First-principles data

In5AlSb4As2 [P3m1] | PBEsol | formation enthalpy -0.08 eV/atom
B8 MgTe, +3% equibiaxial strain in (11-20) | HSE06 | calculated minimum direct band gap 2.435 eV; vs experimental value: unstrained MgTe (F-43m): band gap 3.6 eV
Fe8Ga2AlZn [P-1] | r²SCAN | DOS near E_F (about ±0.4 eV) 0.325 states/eV per atom | spin polarisation near the Fermi level -5.65 % | max. Γ phonon freq. (computed cell) 360.7 cm^-1 | largest on-site spin moment 2.603 μ_B | enthalpy of mixing ΔH_mix from the C2/m end members Fe4GaAl and Fe4GaZn -7.077 meV/atom
RbLaIn2Cl6 [R3], +1.6% equibiaxial strain in (10-10) | r²SCAN (remark: without LO-TO splitting) | highest phonon wavenumber at q = 0 (without LO–TO splitting) 243 cm^-1
AlGe2Sb [I-42d], +0.8% equibiaxial strain in (001) | HISS | calculated minimum direct band gap 1.051 eV | E_strain 1.180 meV/atom | average in-plane normal stress (+ tensile, − compressive) 0.897 GPa
laitakarite (Bi4Se2S), at 4.5 GPa | LDA | cell volume per atom 26.3 Å3/atom
CsScCdF6 [P312] | r2SCAN+SOC | cell volume per atom 20.4 Å3/atom
Y6C2NO3 [C2/m] | SevenNet-0 (machine-learned potential) | bulk modulus B_0 139 GPa
CdIn2GeO6 [R-3] | r²SCAN | formation enthalpy -1.67 eV/atom
MgTiRhAl [F-43m] | TPSSh | calculated minimum direct band gap 1.804 eV
LaIrCo2 [C2/m] | PBEsol (remark: doubtful: it relaxed to a cell whose proportions differ from the given one's by over 8%) | cell volume per atom 18.1 Å3/atom
In2H2O2SeS [Pm] | r²SCAN | cell volume per atom 16.5 Å3/atom